Crystal	Symmetry	Case	measured	Method	Remark	Highest zone-center phonon [cm-1]
copper(I) dicyanamide	Cmcm	-	highest zone-centre phonon 2294 cm⁻¹ (powder, Raman and infrared spectroscopy)	HSE06+D3	without LO-TO splitting	2495
Y6P3TeSe2	C2/m	with the lattice vectors of Sc6P3TeSe2	-	PET-MAD-S 1.6 (machine-learned potential)	without LO-TO splitting	395
ordered Hg0.5Zn0.5Te	P-4m2	+3% (001) biaxial strain	-	PBEsol	without LO-TO splitting	164
ordered Ga0.5Al0.5BSb2	Pmm2	+2% (001) biaxial strain	-	PBEsol	without LO-TO splitting	496